Simulation summary

* C18H22Al2O4Se2 in P-1, no. 2: r²SCAN+D3(BJ) volume 10.7 Å³ per atom; vs lab value: volume = 11.39 Å³/atom (163 K, diffraction)
* wolframite-type zinc tungsten oxide: PET-OMAD-S (machine-learned potential) volume 10.9 Å³ per atom; vs lab value: volume = 11.07 Å³/atom (293 K, diffraction)
* Mn2Co4SiGe in P4/mmm: PBEsol volume 11.0 Å³ per atom
* BaAs2O6 in C2/c, no. 15, -1.5% uniaxial deformation along [001]: PBEsol volume 14.0 Å³ per atom
* Hg2SnMg2S5 in R3m, no. 160, under an applied pressure of 4 GPa: r2SCAN volume 19.4 Å³ per atom
* ordered Rb1.5K0.5CuSb in Pm, no. 6, -3.6% uniaxial deformation along [100]: r2SCAN volume 35.2 Å³ per atom
* 4H-metallic silver in P63/mmc, no. 194, +1% uniaxial deformation along [11-20]: MACE-MPA-0 (machine-learned potential) volume 18.1 Å³ per atom; vs lab value: unstrained Ag (P63/mmc): volume = 18.04 Å³/atom (diffraction)
* MnCoY2CSi2 in Cm, no. 8, -3% uniaxial deformation along [001]: r2SCAN volume 15.2 Å³ per atom
* TaWMo2Co12 in P-6m2, -1% biaxial strain in the (0001) plane: MACE-MPA-0 (machine-learned potential) volume 11.5 Å³ per atom
* Pb2PdO3 in Immm: r2SCAN volume 15.7 Å³ per atom
* tetragonal copper nitroprusside (CuFeC5N6O): PBEsol volume 19.2 Å³ per atom
* Mo3Ti2Zr2N7 in R3m, no. 160: PBEsol volume 10.2 Å³ per atom